Simulation summary

La3Sc (space group Imm2) (+1.2% uniaxial strain along [010]) was studied in r²SCAN, where its mean Fermi velocity equals 1.888 10⁵ m/s, its energy relative to the unstrained cell equals 0.558 meV/atom and its uniaxial stress, positive in tension equals 0.530 GPa.
NbN (space group Fm-3m) was studied in PBE, where its mean Fermi velocity equals 8.897 10⁵ m/s.
B2 HfCo was studied in LDA (remark: not the ground state), where its mean Fermi velocity equals 4.055 10⁵ m/s.
Ti2SiSn (space group Pmmm) was studied in WC (remark: doubtful), where its mean Fermi velocity equals 3.473 10⁵ m/s.
Within PBE, PdCoOS (space group R3m) (+2% biaxial strain in the (11-20) plane, other dimensions held) is found to have a mean Fermi velocity of 2.427 10⁵ m/s, an energy relative to the unstrained cell of 12.87 meV/atom and a mean in-plane stress, positive in tension of 7.295 GPa.
AgSn2 (space group Fm-3m) was studied in r²SCAN (remark: doubtful), where its mean Fermi velocity equals 11.04 10⁵ m/s.
Within r²SCAN, InGaP2 (space group P4/mmm) (remark: doubtful) is found to have a mean Fermi velocity of 10.16 10⁵ m/s.
Within PBEsol, Ni2PtPd (space group Pmmm) (remark: doubtful) is found to have a mean Fermi velocity of 2.387 10⁵ m/s.
Au2BiSn (space group P-6m2) was studied in WC (remark: doubtful), where its mean Fermi velocity equals 7.969 10⁵ m/s.
Within LDA, MnBi (space group P6_3/mmc) (-1.5% biaxial strain in the (11-20) plane) is found to have a mean Fermi velocity of 3.052 10⁵ m/s, a spin polarisation near the Fermi level of -33.04 %, a largest spin moment on one atom of 2.848 μB, an energy relative to the unstrained cell of 3.384 meV/atom and a mean in-plane stress, positive in tension of -1.433 GPa. Experiment gives MnBi (P63/mmc) an ordered moment of 3.9 μB (for Mn, at 5 K, by neutron diffraction, on a single crystal).
NiSc (space group Pm-3m) (-1.5% biaxial strain in the (001) plane) was studied in r²SCAN, where its mean Fermi velocity equals 6.478 10⁵ m/s and its mean in-plane stress, positive in tension equals -3.066 GPa.
Within revPBE, HfZrN2 (space group P-6m2) (remark: doubtful) is found to have a mean Fermi velocity of 4.599 10⁵ m/s.